compound  symmetry  case  theory  remark  result  measured
HgZnBiBr  P3m1  -  LAK  doubtful: it includes the strain energy of another functional's geometry  formation energy -0.24 eV per atom  -
GeBi3SbSe7  P3m1  -  r2SCAN+rVV10  -  hole mass (harmonic mean over directions) 0.265 m_e  -
Ge2CO6  C222  -  DFT (PBE)  doubtful: it includes the strain energy of another functional's geometry  formation energy -1.18 eV per atom  -
CdPbSi2O7  C2  -  DFT (PBEsol)  -  hole mass (harmonic mean over directions) 1.554 m_e  -
K3NbO8  I-42m  +1% biaxial strain in the (110) plane  DFT (PBEsol)  -  electron effective mass 2.20 electron masses  -
Al4PSb2As  Pmm2  at 2 GPa  DFT (PBEsol)  -  longest distance from Al to its first shell of neighbours 2.605 Å; change in volume -2.874 %  -
CaSrZrSnO6  P4/mmm  -  rigid-ion Morse (force field)  without LO-TO splitting  highest zone-center phonon 953 cm⁻¹  -
Mg2Hg2OF6  Pmmn  -  SevenNet-l3i5 (machine-learned potential)  -  lowest optical phonon at the zone centre (negative if imaginary) -68.22 cm⁻¹  -
SrPbTi2O6  Pmm2  -  SevenNet-l3i5 (machine-learned potential)  -  volume 14.0 Å³ per atom  -
Ti2HfCN2  Immm  at 4 GPa  DFT (PBE)  -  density of states within about 0.2 eV of the Fermi level 0.330 states/eV per atom  -
gallium monosulfide  -  two-dimensional crystal, +4.8% biaxial strain in its plane  r2SCAN meta-GGA  -  lowest optical phonon at the zone centre (negative if imaginary) 71.83 cm⁻¹  -
BiSb3SeTe5  Cm  -  SevenNet-0+D3(BJ) (machine-learned potential)  -  lowest optical phonon at the zone centre (negative if imaginary) 30.89 cm⁻¹  -
Ru4Pb3Si  R3  -  PET-OMat-S (machine-learned potential)  without LO-TO splitting  highest zone-center phonon 369 cm⁻¹  -
rubidium hexafluorostannate(IV)  P-3  +1.8% shear strain between [0001] and [1-100]  DFT (PBE)  -  energy relative to the unstrained cell 0.113 meV/atom; shear stress 0.116 GPa  -
ordered Sc0.25In0.75N  Cm  -  PET-MAD-S 1.6 (machine-learned potential)  -  formation energy -0.56 eV per atom  -
Mo2Se3Te  P3m1  +1.2% biaxial strain in the (0001) plane  PET-OMAD-S+D3(BJ) (machine-learned potential)  -  volume 20.0 Å³ per atom  -
KNiSnO4  Pnma  -  PBE+U  -  magnetic moment 0.00 μB per atom  -
ordered Sn0.5Si0.5O2  P2_1  +1.2% uniaxial strain along [100]  r2SCAN meta-GGA  -  longest distance from Si to its first shell of neighbours 1.634 Å; mean transverse strain -0.174 %  -
Cd2VAsO7  C2/m  C2/m order with 0% unlike pairs  SevenNet-0 (machine-learned potential)  -  volume 14.7 Å³ per atom  -
titanium orthosilicate  C2  +1.5% uniaxial strain along [001]  MACE-MPA-0 (machine-learned potential)  -  energy relative to the unstrained cell 0.991 meV/atom; uniaxial stress, positive in tension 1.198 GPa  -
high-temperature clinopyroxene LiCrSi2O6  -  -  r2SCAN meta-GGA  -  calculated gap between filled and empty bands at the mesh's k-points, which can be wider than the band gap (0 if under 0.1 eV) 2.73 eV  -
AgZr2  I4/mmm  -  DFT-LDA  -  volume 20.0 Å³ per atom  volume 21.08 Å³/atom (diffraction)
SnTiSi2O8  Cmmm  -  HSEsol  -  calculated smallest direct gap 3.521 eV  -
GaB2N2P  P3m1  -  DFT (PBE)  -  calculated band gap 0.74 eV  -